{"compound": "NaAg2BiTe4", "space_group": "Fmm2", "method": "PBEsol", "a-axis lattice constant [Å]": 9.676, "b [Å]": 9.671, "unit-cell parameter c [Å]": 11.96, "D_calc [g cm⁻³]": 5.684, "avg. NN distance rNN [Å]": 2.789, "mean interatomic distance between bismuth and its 4 nearest neighbouring atoms [Å]": 2.883}
{"compound": "MoN", "space_group": "P63/mmc", "system": "P substituting for N, 1 in 16", "method": "PBEsol", "a-axis lattice constant [Å]": 2.861, "unit-cell parameter c [Å]": 11.40, "⟨d⟩ from the doped site to its 6 NNs [Å]": 2.296, "atomic volume change ΔΩ/Ω0 [%]": 2.999}
{"compound": "InGa2Sb3", "space_group": "P3m1", "method": "PBEsol", "a-axis lattice constant [Å]": 4.419, "unit-cell parameter c [Å]": 10.85}
{"compound": "monoclinic GaAl₃As₄", "space_group": "P2/m, No. 10", "system": "Pb-on-Al substitution (site 3 of 3), 1/12 substitution", "method": "PBE", "a-axis lattice constant [Å]": 6.180, "b [Å]": 3.837, "unit-cell parameter c [Å]": 6.609, "⟨d⟩ from the doped site to its 6 NNs [Å]": 2.877, "atomic volume change ΔΩ/Ω0 [%]": 3.248}
{"compound": "orthorhombic MgCd₂STe₂", "space_group": "Imm2, No. 44", "system": "Al-on-Cd substitution (next to 2 S and 2 Te), 10% Al doping, +2% biaxial strain in the (100) plane ({100} in the parent tetragonal cell)", "method": "PBE", "a-axis lattice constant [Å]": 4.370, "b [Å]": 4.603, "unit-cell parameter c [Å]": 19.09, "⟨d⟩ from the doped site to its 4 NNs [Å]": 2.523, "atomic volume change ΔΩ/Ω0 [%]": -0.684}
{"compound": "monoclinic Mg₄SSeTe₂", "space_group": "Pm, No. 6", "method": "PBEsol", "a-axis lattice constant [Å]": 6.987, "b [Å]": 4.348, "unit-cell parameter c [Å]": 7.502, "D_calc [g cm⁻³]": 3.377, "avg. NN distance rNN [Å]": 2.568, "cell angle beta (conventional cell) [degrees]": 90.09}
{"compound": "Al5P2As3", "space_group": "R3m", "system": "Zn substituting for Al (site 2 of 5), 1 in 20", "method": "PBEsol", "a-axis lattice constant [Å]": 3.947, "unit-cell parameter c [Å]": 48.72, "⟨d⟩ from the doped site to its 4 NNs [Å]": 2.418, "atomic volume change ΔΩ/Ω0 [%]": -0.226}
{"compound": "2H-WS₂", "space_group": "P6₃/mmc, No. 194", "method": "rev-vdW-DF2", "a-axis lattice constant [Å]": 3.172, "unit-cell parameter c [Å]": 12.40, "D_calc [g cm⁻³]": 7.622, "avg. NN distance rNN [Å]": 2.417, "average interlayer spacing [Å]": 6.201, "expt.": "a = 3.15, c = 12.27 Å (2H), density = 7.5 g/cm³ (hexagonal, 298 K)"}
{"compound": "tetragonal PbTiO₃", "space_group": "P4mm, No. 99", "system": "H-on-O substitution (next to 1 Ti), x_H = 16.7%", "method": "PBEsol", "a-axis lattice constant [Å]": 3.919, "unit-cell parameter c [Å]": 3.961, "average distance from the dopant atom to the nearest neighboring atom [Å]": 2.030, "atomic volume change ΔΩ/Ω0 [%]": -3.331}
{"compound": "trigonal MgZnO₂", "space_group": "P3m1, No. 156", "method": "r2SCAN", "a-axis lattice constant [Å]": 3.259, "unit-cell parameter c [Å]": 15.43}
{"compound": "tetragonal TeSe", "space_group": "P4/mmm, No. 123", "method": "PBEsol", "a-axis lattice constant [Å]": 4.118, "unit-cell parameter c [Å]": 3.119, "D_calc [g cm⁻³]": 6.485, "avg. NN distance rNN [Å]": 2.912, "smallest interatomic separation [Å]": 2.912}
{"compound": "cubic Sr₂TiMnO₆", "space_group": "Fm3̄m, No. 225", "method": "PBEsol", "remark": "not the ground state", "a-axis lattice constant [Å]": 7.665}
{"compound": "Mn₂AlB₂ MAB phase", "space_group": "Cmmm, No. 65", "system": "Mo-on-Mn substitution, 1/10 substitution", "method": "PBEsol", "a-axis lattice constant [Å]": 2.888, "b [Å]": 11.05, "unit-cell parameter c [Å]": 2.848, "⟨d⟩ from the doped site to its 6 NNs [Å]": 2.220, "atomic volume change ΔΩ/Ω0 [%]": 2.972}
{"compound": "MgInAlO4", "space_group": "R3m", "method": "PBE", "a-axis lattice constant [Å]": 3.316, "unit-cell parameter c [Å]": 25.40}
{"compound": "GaAlN2", "space_group": "P3m1", "system": "C substituting for N (next to 3 Al and 1 Ga), 1 in 18", "method": "PBEsol", "a-axis lattice constant [Å]": 3.152, "unit-cell parameter c [Å]": 5.122, "⟨d⟩ from the doped site to its 4 NNs [Å]": 1.959, "atomic volume change ΔΩ/Ω0 [%]": 0.911}
{"compound": "inverse Heusler Mn₂CoSi", "method": "PBE", "remark": "doubtful", "a-axis lattice constant [Å]": 5.621}
{"compound": "ZB InP", "system": "Sn-on-In substitution, x_Sn = 3.7%", "method": "PBE", "a-axis lattice constant [Å]": 5.972, "⟨d⟩ from the doped site to its 4 NNs [Å]": 2.600, "atomic volume change ΔΩ/Ω0 [%]": 0.664}
{"compound": "trigonal BaSr₂Ti₃O₉", "space_group": "P3̄m1, No. 164", "system": "Cl-on-O substitution (site 2 of 2), 1/18 substitution", "method": "PBE", "a-axis lattice constant [Å]": 5.729, "unit-cell parameter c [Å]": 6.972, "⟨d⟩ from the doped site to its 2 NNs [Å]": 2.442, "atomic volume change ΔΩ/Ω0 [%]": 4.392}
{"compound": "trigonal SrCd₂As₂", "space_group": "P3̄m1, No. 164", "system": "Na-on-Sr substitution, ε_biaxial = +1.2%, strain plane (0001) in the ordered-cell basis, doping level 1/6", "method": "PBEsol", "a-axis lattice constant [Å]": 4.495, "unit-cell parameter c [Å]": 7.269, "⟨d⟩ from the doped site to its 6 NNs [Å]": 3.157, "atomic volume change ΔΩ/Ω0 [%]": -0.066}
{"compound": "rhombohedral Al₂O₃", "space_group": "R3̄, No. 148", "method": "PBEsol", "a-axis lattice constant [Å]": 4.820, "unit-cell parameter c [Å]": 13.46}
{"compound": "tetragonal GaNbO₄", "space_group": "I4̄m2, No. 119", "method": "PBEsol", "a-axis lattice constant [Å]": 3.812, "unit-cell parameter c [Å]": 10.04, "D_calc [g cm⁻³]": 5.159, "avg. NN distance rNN [Å]": 1.963, "smallest interatomic separation [Å]": 1.955}
{"compound": "Sc2AlN3", "space_group": "Immm", "system": "Ca substituting for Sc, 1 in 10", "method": "PBEsol", "a-axis lattice constant [Å]": 3.076, "b [Å]": 4.460, "unit-cell parameter c [Å]": 9.197, "⟨d⟩ from the doped site to its 6 NNs [Å]": 2.314, "atomic volume change ΔΩ/Ω0 [%]": 1.849}
{"compound": "orthorhombic MgGeN₂", "space_group": "Pna2₁, No. 33", "method": "PBEsol", "a-axis lattice constant [Å]": 5.502, "b [Å]": 6.625, "unit-cell parameter c [Å]": 5.178, "D_calc [g cm⁻³]": 4.397, "avg. NN distance rNN [Å]": 1.914, "smallest interatomic separation [Å]": 1.855, "expt.": "a = 5.494, b = 6.611, c = 5.166 Å (wurtzite-derived orthorhombic, powder, on the paper's own axes), density = 4.41 g/cm³ (X-ray density, X-ray powder diffraction)"}
{"compound": "monoclinic Si₂GeN₄", "space_group": "P2₁/m, No. 11", "method": "PBEsol", "a-axis lattice constant [Å]": 7.744, "b [Å]": 2.966, "unit-cell parameter c [Å]": 7.775, "D_calc [g cm⁻³]": 3.954, "avg. NN distance rNN [Å]": 1.749, "cell angle beta (conventional cell) [degrees]": 119.6}